Calculated properties

Calculations on an ultrathin sheet of As2Te3 [C2/m, no. 12] (1-layer-thick film) with HSE06 hybrid DFT yield a computed band gap Eg of 1.0 eV. In experiments on bulk As2Te3 (C2/m), the band gap is 1.0 eV (298 K).

With DFT (PBE), we obtain for V_Mg^{0} (next to 3 S and 1 Se) in Mg4S2SeTe [P3m1, no. 156] (32-atom supercell) a mean radial shift ⟨Δr⟩ of the defect's first neighbours (negative if inward) of 0.059 Å and a maximum host-atom displacement of 0.158 Å.

Calculations on a sheet of SnSSe [C2/m] (2 layers) with RPBE+D3 yield an ionization potential of 6.1 eV.

Calculations on the (010) surface plane of M-type LuTaO4 [C2/c, no. 15] (10.9 Å thick film) with HSE06@PBE yield a computed band gap Eg of 5.6 eV.

Calculations on an ultrathin sheet of Pb3SnO4 [Pmm2, no. 25] (number of layers: 2) with rev-vdW-DF2 yield an energy of cleavage of 0.4 J m⁻².

With PBE+D3(BJ), we obtain for Hf3ZrSe8 [P-3m1] a B0 of 37 GPa.

Calculations on a neutral N vacancy (site 1 of 2) in Ti2HfCN2 [Imm2] (30-atom cell, from the pure elements) with DFT (PBEsol) yield an energy of formation of 2.8 eV.

With DFT (PBEsol), we obtain for the (11-20) surface plane of ordered Mg0.25Zn0.75S [P3m1, no. 156] (7.7 Å thick film) a computed band gap Eg of 2.8 eV. When Mg0.25Zn0.75S (alloy, P63mc) is measured, the band gap is 3.95 eV (film, 300 K, optical transmission).

With DFT-LDA, we obtain for HfVH4 [R-3m] a spin polarization near the Fermi level of 2.69 %.

Calculations on the (11-20) surface plane of theta-TaN [P-6m2, no. 187] (8.9 Å thick film) with DFT-LDA yield an electron work function of 4.7 eV. Measurements on TaN (phase not stated) find a work function of 4.3 eV (film, approximate, gate metal).

Calculations on a sheet of HAlO2 [Cmc21] (3 layers) with r²SCAN+rVV10 yield an electron affinity of 0.9 eV.

With DFT-LDA, we obtain for the (110) surface plane of AgCuNiSn [F-43m, no. 216] (8.9 Å thick film) a near-Fermi-level density of states (DOS, window half-width ≈ 0.2 eV) of 0.459 states/eV per atom.

With PBE+D3(BJ), we obtain for an ultrathin sheet of ordered InSe0.5S0.5 [P-3m1, no. 164] (number of layers: 3) a computed band gap Eg of 1.0 eV.

Calculations on the (110) surface plane of full-Heusler MnCo2Si (3.9 Å thick film) with DFT (PBEsol) yield a near-Fermi-level density of states (DOS, window half-width ≈ 0.2 eV) of 0.927 states/eV per atom, a spin polarization near the Fermi level of 9.59 % and a maximum local spin moment of 3.187 Bohr magnetons.

Calculations on an ultrathin sheet of ordered Hf0.5Zr0.5S2 [C2/m, no. 12] (number of layers: 2) with HSE06@PBE yield an electron affinity of 4.8 eV.

Calculations on the (001) surface plane of ordered Hf0.5Ti0.5O2 [P2/c, no. 13] (7.6 Å thick film) with HSE06 hybrid DFT yield a computed minimum direct energy gap of 3.800 eV.

With HSE06 hybrid DFT, we obtain for an ultrathin sheet of Bi4Sb2Te9 [C2/m, no. 12] (number of layers: 2) a computed band gap Eg of 0.9 eV.

With DFT (PBEsol), we obtain for the (001) surface plane of rocksalt ZrN (6.8 Å thick film) an average distance from each atom to its closest neighbor of 2.213 Å, an extent of the slab's atomic coordinates along the surface normal of 4.708 Å and a shortest interatomic distance of 2.145 Å.

With HSE06 hybrid DFT, we obtain for the (110) surface plane of bronze-phase TiO2 (10.7 Å thick film) an electron affinity of 4.0 eV. Experimentally, TiO2 (phase not stated) has an electron affinity of 4.8 eV (single crystal, (110) face, derived from measured work function minus bulk Fermi level depth, UPS and conductivity).

Calculations on Pb3Sn [C2/m, no. 12] with PET-OMAD-S (machine-learned potential) (remark: doubtful) yield an atomic volume of 29 Å^3/atom.

Calculations on luzonite-type InGa3P4 [P-43m] with GFN1-xTB (tight binding) yield a B0 of 72 GPa.

With DFT (PBE), we obtain for the (11-20) surface plane of AuCrO2 [R-3m, no. 166] (7.6 Å thick film) a surface formation energy of 1.2 J m⁻².

With PET-OMat-S (machine-learned potential), we obtain for VMoGe4 [P21/m] an atomic volume of 16 Å^3/atom.

With DFT-LDA, we obtain for the (10-10) surface plane of ordered Ge0.75Si0.25 [P6_3mc, no. 186] (hydrogen-terminated film, 3.4 Å thick) (remark: doubtful: it includes the strain energy of another functional's geometry) a surface energy referenced to the bulk and molecular H2 of 0.121 J m⁻².